Simulation summary

GGA-PBEsol gives Ru [Fm-3m] a bulk modulus B$_{0}$ of 344 GPa. Experimentally, Ru (hexagonal, P63/mmc) has a bulk modulus of 321 GPa.

GGA-PBEsol gives Hg2SSe [R-3m] a mean atomic volume of 21.6 Å3/atom.

GGA-PBE gives trigonal BaSrHgAs$_{2}$ [P3m1] (remark: doubtful) a density of states within about 0.2 eV of the Fermi energy of 0.095 states/eV per atom.

r2SCAN+rVV10 gives monoclinic Ag$_{2}$Nb$_{4}$O$_{11}$ [C2/m] a mean atomic volume of 13.5 Å3/atom. In the lab, Ag2Nb4O11 (Cc) shows a volume of 12.12 Å³/atom (diffraction).

GGA-PBEsol predicts that cubic Rb$_{4}$MoS$_{4}$ [P-43m] has a largest atomic spin magnetic moment of 1.016 Bohr magnetons.

GGA-PBE gives cubic Nb$_{3}$Ni$_{20}$C$_{6}$ [Fm-3m] a mean atomic volume of 10.0 Å3/atom.

GLLB-SC predicts that a sheet of GeSnS2Se2 (+1.2% uniaxial strain along a shortest lattice vector) has a reciprocal of the direction-averaged inverse hole effective mass of 0.498 m_e.

HSE06@PBE gives trigonal GaAlN$_{2}$ [P3m1] (+1% uniaxial strain parallel to [1-100]) a calculated bandgap energy of 4.15 eV.